crystal  symmetry  method  volume [Å³ per atom]  expt.
Cs3RbPd2H8  P-4  PBEsol  22.5  -
MoWOsTe4  P-1  PET-OMAD-S (machine-learned potential)  24.8  -
CaCu2SiSe3Te  Cm  r²SCAN  24.1  -
Y5Ag  P4/mmm  PBEsol  28.4  -
TiMnCoGe  F-43m  PBEsol  11.8  -
Pd7Sn7Pb  Pm  PBEsol  19.9  -
ZrNbO4  I41md  r²SCAN  12.4  -
PtSe  Fm-3m  SevenNet-l3i5 (machine-learned potential)  18.7  -
ordered CsMg0.5Zn0.5TlF4  Amm2  r²SCAN  17.9  -
Ni3PtSi4  Pm  r²SCAN  12.7  -
LaAuZn2In  I-4m2  r²SCAN  21.4  -
CaAg2Ga  R-3m  PET-OMat-S (machine-learned potential)  22.6  -
ordered PbSe0.8Te0.2  Immm  r²SCAN  30.6  -
ordered In0.375Ga0.125Al0.5Sb0.875As0.125  Pm  r²SCAN  30.6  -
BaTl2S2  R-3m  r2SCAN+rVV10  30.9  -
FeCo6Pd2  C2/m  MACE-MPA-0 (machine-learned potential)  12.3  -
GdPdSn  P-62m  PET-OMat-S (machine-learned potential)  22.6  GdPdSn (Pnma): volume = 22.08 Å³/atom (diffraction)
Ba3PbTi2Nb2O12  I4mm  PBEsol  13.0  -
ordered Cu2Mo0.5W1.5O7  P1  PBEsol  12.1  -
Si3CO8  C2  PBEsol  14.1  -
Pd2ZnSi2  C2/m  mBEEF  15.7  -
La5AgIn4  P4/mmm  r²SCAN  30.3  -
ordered BaTa0.5Nb0.5O3  Fm-3m  PBEsol  13.6  -
Rh3NiGa2  P-3m1  PBEsol  13.0  -
hexagonal zinc metatitanate  -  rigid-ion Morse (force field)  10.4  -
BaPt2Al2  P4/nmm  MACE-MPA-0 (machine-learned potential)  21.5  -
ordered W0.5Mo0.5S1.5Se0.5  Pm  MACE-MPA-0+D3(BJ) (machine-learned potential)  18.4  -
ordered HgSn0.5Ge0.5AsP  C2  MACE-MPA-0+D3(BJ) (machine-learned potential)  25.1  -
Sr6HfO8  Fm-3m  MACE-MPA-0 (machine-learned potential)  17.7  -
dirubidium tetrachlorochromate (Rb2CrCl4)  I4/mmm  vdW-DF-cx  28.2  volume = 29.78 Å³/atom (diffraction)
CaRuB  P4/nmm  PBEsol  20.8  -
ordered LaAl0.75Ga0.25  C2/m  PET-OMAD-S (machine-learned potential)  25.0  -